Simulation summary

[PBE] NTi, shear strain of +3.6% between the [110] and [001] directions: average nearest-neighbor distance = 2.125 Å, shortest N–X distance (X in the first shell) = 2.125 Å, largest N–ligand distance in the first coordination shell = 2.125 Å
[PET-MAD-S 1.6 (machine-learned potential)] As2HfP2Zr in Pm, +2.4% [100] uniaxial strain: volume per atom = 18.1 Å³ per atom
[PBE+D3(BJ)] InGaSSe in P3m1: E_form = -0.57 eV atom⁻¹
[HSE06@PBE] ordered InCl0.5I0.5 in Amm2, -0.75% [010] uniaxial strain: calculated lowest direct bandgap = 1.691 eV
[PBEsol] HfPtS2Te2, sheet: vacuum work function = 4.64 eV
[SevenNet-0 (machine-learned potential)] Ca2TiRuO6 in Fm-3m: modulus of rigidity (Hill average) = 67.65 GPa, VRH Young's modulus = 179.2 GPa, second-order elastic constant C11 = 282.3 GPa, second-order elastic constant C12 = 114.6 GPa, second-order elastic constant C44 = 58.58 GPa, Poisson's ratio ν_H in the Hill approximation = 0.325
[PBEsol] matlockite-type ClFSr in P4/nmm: volume per atom = 19.3 Å³ per atom; vs expt.: volume = 19.74 Å³/atom (diffraction)
[PBEsol] Te2W, nanosheet, +1% in-plane biaxial strain: strain energy per atom = 2.204 meV per atom, avg. in-plane σ_2D (tension > 0) = 1.088 N/m
[optB88-vdW] O6PbSrTi2 in P4/mmm: volume per atom = 12.3 Å³ per atom
[PBE+D3] Cd5PbS6 in Cm, in the unit cell of Cd5HgS6 (remark: doubtful): hole conductivity effective mass (directional harmonic mean) = 1.409 mₑ
[r²SCAN] ordered Sn0.5Ge0.5O2 in I-4m2, -1.2% [001] uniaxial strain (remark: without LO-TO splitting): highest-frequency Γ mode without LO–TO splitting = 813 cm-1
[WC] AlLa5O9 in R3: volume per atom = 15.6 Å³ per atom